Calculated properties

Q: What does PBEsol give for TiMnIrSn (space group F-43m, No. 216)?
A: The heat of formation is -0.44 eV per atom.

Experimentally, unstrained Y6WO12 (R-3) has a volume of 13.48 Å³/atom (diffraction).
Task: estimate the PBEsol result for Y6WO12 (space group R-3, No. 148) (ε_[0001] = +2%, uniaxial).
Answer: volume 13.4 A^3/atom

Q: What does PBEsol give for Rh2CoPtAl4 (space group R-3m) (-2% biaxial strain in the (0001) plane)?
A: The lattice strain Δd/d_0 of the (0001) planes is 1.575 %.

In the lab, Co0.75Mn0.25 (alloy, Fm-3m) shows a saturation moment per atom of 0.5 μB (magnetisation).
Q: What does PBEsol give for MnCo3 (space group P6_3/mmc, No. 194)?
A: The total magnetic moment per atom is 0.49 μB per atom.

In experiments on unstrained TmMn2Ge2 (I4/mmm), the ordered moment is 6.63 μB (polycrystal, for Tm, 2 K, neutron powder diffraction).
Task: estimate the rMS-RPBEl result for TmMn2Ge2 (space group I4/mmm, No. 139) ((110) biaxial strain, ε_∥ = +3%, ε_⊥ = 0).
Answer: DOS within ~0.2 eV of E_F 1.339 states/eV per atom, spin polarization near E_F -77.34 % and maximum site-projected spin moment 2.495 μB

Q: What does PBEsol give for Al5GaPN2Sb3 (space group Cm, No. 8)?
A: The DOS within ~0.4 eV of E_F is 0.140 states/eV per atom.

Task: estimate the MACE-MPA-0 (machine-learned potential) result for Ni2Pd (space group P2/m, No. 10).
Answer: heat of formation 0.05 eV per atom

Task: estimate the HSE06 result for Nb5VRhNi (space group Pmm2, No. 25).
Answer: DOS within ~0.2 eV of E_F 0.541 states/eV per atom

Q: What does HSE06 give for In4Ga2Sb3As3 (space group P-4m2, No. 115)?
A: The calculated E_g (direct) is 0.164 eV.

Task: estimate the r2SCAN result for ScLuAl2O6 (space group P-3m1).
Answer: volume 10.9 A^3/atom

Measurements on CF4 (C2/c) find a = 8.435, b = 4.32, c = 8.48 Å (diffraction, on the paper's own axes).
Task: estimate the HSE06+D3 result for CF4 phase II (under an applied pressure of 2 GPa).
Answer: lattice constant a 8.120 Å, cell parameter along the b axis 4.050 Å, cell length c 7.873 Å, density ρ 2.577 g/cm³, mean nearest-neighbor separation 1.324 Å and shortest F–X distance (X in the first shell) 1.323 Å

Q: What does BEEF-vdW give for Pt3TiTeSe7 (space group Cm) (+1.6% biaxial strain in the (001) plane) (remark: doubtful: it relaxed to a cell whose proportions differ from the given one's by over 8%)?
A: The volume is 26.1 A^3/atom.

Q: What does PET-OMat-S (machine-learned potential) give for CaLiGe (space group P6_3/mmc, No. 194)?
A: The volume is 21.8 A^3/atom.

Task: estimate the HSE06 result for Na3Ag3Sb2 (space group R-3m, No. 166).
Answer: calculated E_g (direct) 1.127 eV and median energy of optical excitations 2.816 eV

Q: What does LDA give for MnFeCo2Pb2 (space group Pmc2_1, No. 26)?
A: The DOS within ~0.4 eV of E_F is 0.992 states/eV per atom, the spin polarization near E_F is -42.37 % and the maximum site-projected spin moment is 3.292 μB.

Q: What does PET-OMAD-S (machine-learned potential) give for In3Al2As2Sb3 (space group R3m) (remark: without LO-TO splitting)?
A: The maximum zone-center phonon frequency (no LO-TO splitting) is 316 cm-1.

Task: estimate the PBEsol result for SrCaPb2S4 (space group Imma, No. 74).
Answer: heat of formation -1.35 eV per atom

Task: estimate the LDA result for Zr6GeSb2 (space group P-62m, No. 189) (P-62m configuration, 50% heteroatomic pairs).
Answer: calculated band gap E_g 0.00 eV

As measured, Cd2GeO4 (amorphous) has an optical gap of 3.4 eV.
Task: estimate the optPBE-vdW result for Cd2GeO4 (space group Pbam, No. 55).
Answer: calculated band gap E_g 0.50 eV

Q: What does rev-vdW-DF2 give for ordered GeSe0.25Te0.75 (space group Pm, No. 6) (ε_[100] = +1.6%, uniaxial)?
A: The volume is 27.1 A^3/atom.

Q: What does r2SCAN give for YLuLa2O6 (space group P-3m1, No. 164)?
A: The density ρ is 6.323 g/cm³, the mean nearest-neighbor separation is 2.311 Å, the lattice constant a is 3.821 Å, the cell length c is 13.25 Å and the average of the 5 shortest interatomic distances from the La site is 2.292 Å.

Task: estimate the HSE06+D3 result for GeH3Cl (space group Cmc21).
Answer: calculated E_g (direct) 6.283 eV and orientationally averaged effective hole mass (harmonic average) 1.565 m_0

Task: estimate the PBEsol result for Cs2SnCl5Br (space group I4mm, No. 107).
Answer: volume 31.4 A^3/atom

Task: estimate the HSE06 result for Ta2CrAg (space group P4/mmm, No. 123).
Answer: calculated band gap E_g 0.00 eV

Task: estimate the SevenNet-0 (machine-learned potential) result for Ni2CoPb (space group F-43m, No. 216).
Answer: heat of formation 0.27 eV per atom

Q: What does GFN1-xTB (tight binding) give for Cu8Ga (space group I4/mmm)?
A: The C44 is 14.92 GPa, the ν (Hill average) is 0.436, the polycrystalline longitudinal sound velocity is 3.118 km/s, the transverse sound velocity v_t of the polycrystalline aggregate is 1.051 km/s and the elastic-constant Debye temperature T_D is 145.8 K.

Q: What does PBEsol give for Cd3HgSTe3 (space group R3m)?
A: The volume is 25.1 A^3/atom.

Experiment gives GaSe (P63/mmc) a volume of 24.24 Å³/atom (diffraction).
Task: estimate the PBEsol+D3(BJ) result for GaSe (space group Fm-3m, No. 225).
Answer: volume 19.3 A^3/atom

Task: estimate the PBEsol+DMFT result for FeCo3Pt (space group P2_1/m, No. 11) (under an applied pressure of 8 GPa).
Answer: largest persistent d-electron local moment in the paramagnet 2.202 μB and max. d-shell μ_inst 2.589 μB

Q: What does BEEF-vdW give for SrHg2InBi (space group C2/m, No. 12) (ε_biax = +1% in the (010) plane) (remark: doubtful)?
A: The DOS within ~0.2 eV of E_F is 0.263 states/eV per atom.

Q: What does PET-OMat-S (machine-learned potential) give for Zr2WTi2C5 (space group R3m)?
A: The C44 is 185.4 GPa, the ν (Hill average) is 0.217, the polycrystalline longitudinal sound velocity is 7.945 km/s, the transverse sound velocity v_t of the polycrystalline aggregate is 4.775 km/s and the elastic-constant Debye temperature T_D is 700.1 K.

Task: estimate the BLYP result for Ta5Ni (space group P6_3/mmc, No. 194).
Answer: calculated band gap E_g 0.00 eV